Simulation summary

[HSE06] Sr2CaRuSe6 in I4/m, tetragonal (remark: doubtful): computed bandgap energy = 0.92 eV
[MS2] Cd3GeN in Pm-3m, cubic, using the Mg3GeN cell parameters: computed bandgap energy = 0.00 eV
[HISS+SOC] SrLaAg2Sn2 in P-3m1, trigonal: computed bandgap energy = 0.00 eV
[B3PW91] Li2InGaO4 in I-4, at 6 GPa: computed bandgap energy = 4.31 eV
[vdW-DF-cx] TiPtSi in P6_3mc, hexagonal: computed bandgap energy = 0.00 eV
[HISS] ScIrGa2 in Cmcm, orthorhombic, at a pressure of 1.5 GPa: computed bandgap energy = 0.00 eV
[HSE03+SOC] In2Ga5P7 in I-4m2: computed bandgap energy = 1.87 eV
[GW (G0W0 from PBE)] ordered Na0.5Cs0.5LaTe2 in P2/m, monoclinic: computed bandgap energy = 2.30 eV
[r2SCAN] Hf2Nb5VS12 in P1: computed bandgap energy = 0.71 eV
[mTASK] In3ScO6 in R-3, on the lattice of Y3ScO6: computed bandgap energy = 2.95 eV
[PBE0] antifluorite Rb2O: computed bandgap energy = 3.33 eV
[B3LYP] Li2SiSe3 in Imm2, orthorhombic: computed bandgap energy = 2.21 eV
[r2SCAN] CdO2 in Pa-3, on the lattice of ZnO2: computed bandgap energy = 2.43 eV
[DD-PBE0] Ga2STe2 in I4_1md, tetragonal: computed bandgap energy = 1.85 eV
[HSE06] KMgBi in P4/nmm, at 2 GPa: computed bandgap energy = 1.23 eV; vs measured: KMgBi (P4/nmm) at ambient pressure: band gap = 0.02 eV (single crystal, 5.2 K, scanning tunnelling spectroscopy)
[PBEsol] Ca3In2O6 in I4/mmm, at 6 GPa: computed bandgap energy = 1.14 eV
[r2SCAN+D3(BJ)] BaAg2SiSe2S2 in Fmm2, orthorhombic: computed bandgap energy = 1.05 eV
[LDA] Sr4CoAu in P4/mmm, tetragonal: computed bandgap energy = 0.00 eV
[LAK] ordered Mg0.25Cd0.75O in P-43m, cubic: computed bandgap energy = 0.93 eV
[r2SCAN+rVV10] Mg3PtZn3Ge2 in P-62m, hexagonal: computed bandgap energy = 0.00 eV
[optB88-vdW] NiCoO2 in R-3m, rhombohedral, +1.2% biaxial strain parallel to (0001): computed bandgap energy = 0.00 eV
[HISS] ordered Ge0.4Si0.6 in R3m, rhombohedral: computed bandgap energy = 1.34 eV
[HSE06] La2PSe in P4/mmm, tetragonal, using the La2AsSe cell parameters: computed bandgap energy = 0.00 eV
[OFR2] TiPdNiSi in F-43m, cubic: computed bandgap energy = 0.00 eV